## Zr3TaSi4C8 (space group P1)
SevenNet-l3i5 (machine-learned potential) results
E_f: -0.14 eV atom⁻¹

## Fe3Pt (space group I4/mmm, no. 139), (100) facet, film thickness 5.5 Å
hybrid DFT (HSE06) results
remark: doubtful: it includes the strain energy of another functional's geometry
surface formation energy: 1.89 J m-2

## Mg3Ag4Al (space group R-3m, no. 166), neutral antisite aluminum on the silver sublattice (next to 6 Ag, 1 Al and 7 Mg), calculated in a cell of 32 atoms
DFT (LDA) results
density of states within about 0.4 eV of the Fermi energy: 0.247 states/eV per atom

## CdGeP2 chalcopyrite, scandium replacing cadmium, substitution level 1/8
DFT (r2SCAN) results
a-axis lattice constant: 5.782 Å
length of lattice vector c: 10.82 Å
avg. dopant–NN distance (4 neighbors): 2.558 Å
volumetric strain based on volume per atom: 0.661 %

## Hf4TiCN4 (space group I4/m, no. 87), neutral hafnium vacancy, calculated in a cell of 30 atoms
DFT (r2SCAN) results
density of states within about 0.4 eV of the Fermi energy: 0.241 states/eV per atom

## Cd4ZnHgSe5Te (space group Cm, no. 8)
DFT (r2SCAN) results
E_f: -0.64 eV atom⁻¹

## TaPd2 (space group Immm), Al substituting for Pd, 1 in 18
r2SCAN-L results
density of states within about 0.4 eV of the Fermi energy: 0.558 states/eV per atom

## Pt2Al3 (space group P-3m1, no. 164), zinc replacing aluminum (11-fold site), substitution level 1/27
hybrid DFT (HSE06) results
remark: doubtful: it includes the strain energy of another functional's geometry
substitution energy E_sub: 0.87 eV

## Pt5NiGe4 (space group Amm2, no. 38), (010) facet, film thickness 6.9 Å
DFT (r2SCAN) results
remark: doubtful
density of states within about 0.2 eV of the Fermi energy: 0.413 states/eV per atom

## orthorhombic YTiO3
DFT-PBEsol results
density of states within about 0.4 eV of the Fermi energy: 0.392 states/eV per atom
spin polarisation near the Fermi level: 63.13 %
maximum local spin moment: 0.659 μ_B
observed: ordered moment = 0.753 μB (for Ti, 2 K, neutron powder diffraction)

## HgGaTeI, two-dimensional crystal
r2SCAN+D4 results
remark: doubtful
valence band maximum below the vacuum level: 5.72 eV

## GaP, vanadium replacing gallium, substitution level 1/27
HSE06+SOC results
remark: doubtful: the step to a band edge, which was taken from another method's bands, may not hold here
computed largest energy gap near the Fermi level: 1.736 eV
computed energy of the lowest unoccupied state relative to the highest occupied state: 1.736 eV
observed: undoped GaP (zincblende, F-43m): band gap = 2.25 eV (300 K)

## Mn2Si3Ge (space group Amm2, no. 38)
MS0 results
density of states within about 0.4 eV of the Fermi energy: 0.179 states/eV per atom
spin polarisation near the Fermi level: 83.83 %
maximum local spin moment: 1.080 μ_B

## ScCuGe (space group P-62m, no. 189), (10-10) facet, film thickness 11.1 Å
DFT (r2SCAN) results
average nearest-neighbor distance: 2.577 Å
film thickness measured between the outermost atomic centers: 10.15 Å
minimum nearest-neighbour distance: 2.478 Å

## Rb2LiTiCl6 (space group P-3m1, no. 164), neutral rubidium vacancy, calculated in a cell of 30 atoms
DFT-PBEsol results
computed largest energy gap near the Fermi level: 2.323 eV
computed energy of the lowest unoccupied state relative to the highest occupied state: 0.000 eV

## Mg3HfNi4 (space group P4/mmm, no. 123)
MACE-MPA-0 (machine-learned potential) results
bulk modulus K: 87 GPa

## RuRh2Pt6 (space group C2/m), (100) surface, 8.2 Å film
PET-OMAD-S (machine-learned potential) results
surface formation energy: 2.36 J m-2

## Ni7As2Te (space group I4/mmm, no. 139), zinc replacing nickel (12-fold site), 2.86% Zn-doped
DFT (r2SCAN) results
density of states within about 0.4 eV of the Fermi energy: 0.698 states/eV per atom

## CaLaO4 (space group Cm, no. 8), (010) facet, film thickness 8.0 Å
AM05 results
remark: doubtful: it includes the strain energy of another functional's geometry
surface formation energy: 0.79 J m-2

## Pt2PdAu9 (space group P4/mmm, no. 123), zinc replacing gold (site 2 of 4), substitution level 1/18
DFT (r2SCAN) results
length of lattice vector c: 12.15 Å
avg. dopant–NN distance (12 neighbors): 2.834 Å
volumetric strain based on volume per atom: -0.804 %

## Sr2TeH2 (space group I4/mmm, no. 139), selenium replacing tellurium, substitution level 1/9
PET-MAD-S 1.6 (machine-learned potential) results
substitution energy E_sub: -0.30 eV

## Na5HF4 (space group C2/m, no. 12)
SevenNet-0+D3(BJ) (machine-learned potential) results
average volume per atom: 12.4 Å³/atom

## AgHg2GaSe4 (space group I-42m, no. 121)
hybrid DFT (HSE06) results
average volume per atom: 27.3 Å³/atom

## AlGaPAs (space group I-4m2)
vdW-DF3-opt2 results
density of states within about 0.4 eV of the Fermi energy: 0.465 states/eV per atom

## Cu2SiTe3 (space group Cc, no. 9)
hybrid DFT (HSE06) results
computed largest energy gap near the Fermi level: 1.015 eV
computed energy of the lowest unoccupied state relative to the highest occupied state: 1.015 eV

## Ba6CaMg (space group I4/mmm, no. 139)
DFT (r2SCAN) results
remark: doubtful: it relaxed to a cell whose proportions differ from the given one's by over 8%
E_f: 0.04 eV atom⁻¹

## Ag2Cu7 (space group P-31m)
DFT (r2SCAN) results
computed band-gap energy: 0.00 eV

## VIr3 (space group Pm-3m, no. 221), iron replacing iridium, 16.7% Fe-doped
PBEsol+SOC results
density of states within about 0.4 eV of the Fermi energy: 0.812 states/eV per atom
total magnetization of the cell: 1.139 μ_B
maximum local spin moment: 1.580 μ_B
magnitude of the largest atomic orbital magnetic moment: 0.060 μ_B

## Ca2LaIr (space group Pnma, no. 62), (100) facet, film thickness 7.5 Å
DFT (r2SCAN) results
computed band-gap energy: 0.00 eV

## YAgS2 (space group P3m1), (11-20) surface, 10.0 Å film
hybrid DFT (HSE06) results
computed minimum vertical band gap: 3.216 eV

## Zr6CI12 (space group R-3, no. 148)
revPBE0 results
remark: doubtful
computed largest energy gap near the Fermi level: 1.416 eV

## BaPdAg2In4 (space group R-3m, no. 166), (10-10) facet, film thickness 5.4 Å
DFT-PBEsol results
work function φ: 3.65 eV